Calculated properties

Bi$_{2}$GeSe$_{4}$ (space group R$\bar{3}$m), at 1.5 GPa by rev-vdW-DF2 => volume 26.2 Å³/atom
B$_{3}$LiN$_{6}$Sr$_{4}$ (space group Im$\bar{3}$m) by PET-OMat-S+D3(BJ) (machine-learned potential) => volume 14.6 Å³/atom; vs experiment: volume 14.80 Å³/atom (diffraction)
Ga$_{6}$NP$_{3}$Sb$_{2}$ (space group Cm) by HSE => volume 21.1 Å³/atom
α-cristobalite SiO2 (space group P41212) by BEEF-vdW => volume 14.5 Å³/atom; vs experiment: volume 14.36 Å³/atom (301 K, diffraction)
GeMg$_{2}$Rh$_{4}$Zr (space group P4/mmm) by r2SCAN+SOC => volume 15.0 Å³/atom
Al$_{3}$AsGaP$_{3}$ (space group Pm) by PET-OMAD-S (machine-learned potential) => volume 21.0 Å³/atom
Al$_{2}$NbPt (space group P4/mmm) by r²SCAN => volume 15.5 Å³/atom
Cl$_{6}$CsMgSb (space group P312) by r²SCAN => volume 34.2 Å³/atom
Cu$_{2}$Pd$_{2}$Sn (space group I4mm) by LDA => volume 14.3 Å³/atom
CuLiP$_{6}$Si$_{4}$ (space group Cm) by HSE => volume 18.3 Å³/atom
AsGa$_{4}$PSb$_{2}$ (space group I$\bar{4}$) by r²SCAN => volume 24.9 Å³/atom
InMg$_{2}$SnSr (space group Fmm2) by HSE => volume 28.1 Å³/atom
BaMgSr$_{2}$Te$_{4}$ (space group P2/m) by rMS-RPBEl => volume 37.8 Å³/atom
ordered Rb$_{1.5}$K$_{0.5}$Te (space group P$\bar{4}$m2) by GGA-PBEsol => volume 48.6 Å³/atom
AuFe$_{2}$Ir (space group C2/m) by PET-OMat-S (machine-learned potential) => volume 14.2 Å³/atom
AgSbSn$_{2}$ (space group P4/mmm) by WC => volume 24.3 Å³/atom
AgAlCo$_{2}$ (space group P3m1), +2% uniaxial strain along [1-100] by EAM (force field) => volume 14.1 Å³/atom
BaMgO$_{8}$Si$_{2}$Sr$_{2}$ (space group P$\bar{3}$m1) by vdW-DF3-opt2 => volume 13.2 Å³/atom
cotunnite-type BaH$_{2}$ by PET-OMAD-S (machine-learned potential) => volume 17.7 Å³/atom; vs experiment: volume 18.54 Å³/atom (diffraction)
BiNa$_{3}$S$_{4}$ (space group I$\bar{4}$2m) by HSE => volume 29.9 Å³/atom
Ga2PSb (space group Cm) by r2SCAN+rVV10 => volume 24.0 Å³/atom
Rb2SeBr4 (space group I4/mmm) by r²SCAN => volume 38.5 Å³/atom
CdI$_{6}$Sr$_{2}$ (space group P$\bar{3}$1m), at 3 GPa by r2SCAN+D3(BJ) => volume 37.1 Å³/atom
ordered PbSe$_{0.5}$Te$_{0.5}$ (space group R$\bar{3}$m) by r²SCAN => volume 32.1 Å³/atom